First-principles data

Experiment gives Al0.5In0.5N (alloy, wurtzite, P63mc) an optical gap of 2.56 eV (film, sputtered on sapphire, degenerate n-type 10^20-10^21 cm-3, Burstein-Moss shifted). Within r2SCAN0, InAlN2 (P-6m2) is found to have a computed bandgap of 2.71 eV. Within r2SCAN, Ga2RhRu (P4/mmm) is found to have a computed bandgap of 0.00 eV. ordered Sn0.25Si0.75O2 (Immm) (-3% equibiaxial strain in (001)) was studied in HSE06@PBE, where its computed bandgap equals 6.04 eV. ordered Hf0.5Zr0.5O2 (P21/c) was studied in HSE06@PBE, where its computed bandgap equals 5.61 eV. Measurements on W0.5Mo0.5SSe (alloy, P63/mmc) find an optical gap of 1.74 eV (nanostructure, UV-Vis absorbance). Within GW (G0W0 from PBE), ordered W0.5Mo0.5SSe (Cm) is found to have a computed bandgap of 1.12 eV. Within LDA, ZnNTe3 (C2/m) is found to have a computed bandgap of 0.00 eV. AlAsCa2O6 (Fm-3m) (under 6 GPa pressure) was studied in MS2, where its computed bandgap equals 2.90 eV. Within PBEsol, WN (P63mc) (+2% biaxial strain in the (0001) plane) is found to have a computed bandgap of 0.00 eV. Within r2SCAN, Pb2HfTiO6 (P4mm) is found to have a computed bandgap of 2.85 eV. CaMgS2 (P4/mmm) (constrained to the SrMgS2 lattice) was studied in HSE06, where its computed bandgap equals 2.70 eV. In the lab, INa (Fm-3m) at ambient pressure shows a band gap of 5.8 eV. Within GW (G0W0 from PBE), rock salt INa (under 1.5 GPa pressure) is found to have a computed bandgap of 5.75 eV. Within PBE, AlN5Sc3Y (R3m) (remark: doubtful: the gap is so narrow that the bands may be crossed or inverted) is found to have a computed bandgap of 0.14 eV. CrKS2 (R-3m) ((0001)-layered antiferromagnetic order) was studied in WC, where its computed bandgap equals 1.37 eV. Experimentally, AlGa2N3 (alloy, P63mc) has a band gap of 4.09 eV (film, photoluminescence peak). Within HSE06@PBE, AlGa2N3 (P3m1) (P3m1 configuration, 17% heteroatomic pairs) is found to have a computed bandgap of 3.44 eV. A sheet of LiGaBr4 was studied in HSE06, where its computed bandgap equals 3.28 eV. Within WC, SiTe3Zn (R3c) is found to have a computed bandgap of 0.00 eV.